r²SCAN gives orthorhombic O₆ReTa (space group Cmme) a cell volume per atom of 20.9 Å^3/atom.

r2SCAN+rVV10 gives orthorhombic AcCdSbSe (space group Pmmn) a cell volume per atom of 31.5 Å^3/atom.

r2SCAN+rVV10 predicts that orthorhombic Ca₂CdO₃ (space group Immm) has a cell volume per atom of 13.3 Å^3/atom.

r2SCAN+rVV10 gives trigonal NiSeTe (space group P3m1) a cell volume per atom of 20.1 Å^3/atom.

r2SCAN+D4 predicts that 2Ha-tantalum diselenide has a cell volume per atom of 22.6 Å^3/atom. As measured, TaSe2 (P63/mmc) has a volume of 21.58 Å³/atom (diffraction).

r2SCAN+U predicts that triclinic MnMo₅O₃₆Y₁₈ (space group P1) has a cell volume per atom of 14.2 Å^3/atom.

r²SCAN gives orthorhombic Be₃HMg₂O₁₃P₃ (space group Ccc2) a cell volume per atom of 11.8 Å^3/atom.

r²SCAN gives monoclinic Fe₃Mn₃Ni₂Zr₄ (space group C2/m) a cell volume per atom of 15.2 Å^3/atom.

HSE06 predicts that orthorhombic strontium plumbate (space group Pnma) has a cell volume per atom of 14.6 Å^3/atom. As measured, it has a volume of 14.54 Å³/atom (diffraction).

r2SCAN+rVV10 predicts that tetragonal Ga₆TiV (space group P4/mmm) has a cell volume per atom of 14.8 Å^3/atom.

r²SCAN predicts that tetragonal CoCuGa₂ (space group P4/mmm) has a cell volume per atom of 12.4 Å^3/atom.

r²SCAN predicts that rhombohedral CsN₅Zr₄ (space group R3̄m) has a cell volume per atom of 14.2 Å^3/atom.